| crystal | space group | system | measured | theory | result |
|---|---|---|---|---|---|
| zabuyelite (dilithium carbonate) | C2/c | (001) surface, film thickness 11.2 Å | bulk Li2CO3 (C2/c): optical gap 7.5 eV (roughly, between 7.1 and 7.6 eV by the onset's assumed shape, at 295 K, by reflection electron energy loss spectroscopy) | PBE0@PBE | computed band gap 7.62 eV |
| Mg3CdH6F2 | Amm2 | - | - | SevenNet-0 (machine-learned potential) | shear modulus (Hill average) 24.07 GPa; Young's modulus (Hill average) 59.23 GPa; highest zone-centre vibration of the computed cell 1481 cm⁻¹; energy of mixing from Mg3CdF8 and Mg3CdH8 in the Cmmm structure 47.76 meV/atom; Poisson's ratio (Hill average) 0.230; longitudinal speed of sound in a polycrystal 4.963 km/s |